Computed values

Formula; Space group; System; Method; Remark; Result; measured
ZnO; R-3m; on the lattice of NiO; r2SCAN meta-GGA; -; calculated band gap 2.09 eV; unstrained ZnO (adamantine, P63mc): band gap 3.3 eV (300 K)
Ga4NP3; P-4m2, #115; +6.75% shear deformation between [100] and [001]; revPBE+D3(BJ); -; mean electron effective mass 0.10 electron masses; -
Ta3WS8 (tantalum tungsten sulfide); Imm2, #44; -; PBE+D3(BJ); -; "density 7.510 g/cm³; mean distance to the nearest neighbour 2.443 Å; lattice constant a 3.266 Å; lattice constant b 23.47 Å; lattice constant c 5.671 Å; mean distance from the W site to its 6 nearest neighbours 2.425 Å"; -
Fe5Rh4Co; P4/m; -; MACE-MPA-0 (machine-learned potential); -; formation energy -0.05 eV per atom; -
Cs3TaO8 (cesium tantalum oxide); I-42m, #121; ε_biax = +1.5% in the (110) plane; r2SCAN meta-GGA; -; calculated smallest direct gap 3.863 eV; -
KMgYN2 (potassium magnesium yttrium nitride); P-4m2, #115; -; revPBE+SOC; doubtful; hole mass (harmonic mean over directions) 2.583 m_e; -
SnSe (tin selenide); P6_3/mmc, #194; -; r2SCAN+rVV10; -; volume 27.0 Å³ per atom; SnSe (Fm-3m): volume 27.27 Å³/atom (diffraction)
Rh6GeSi; P4/mmm, #123; -; DFT-LDA; -; density of states within about 0.2 eV of the Fermi level 1.172 states/eV per atom; -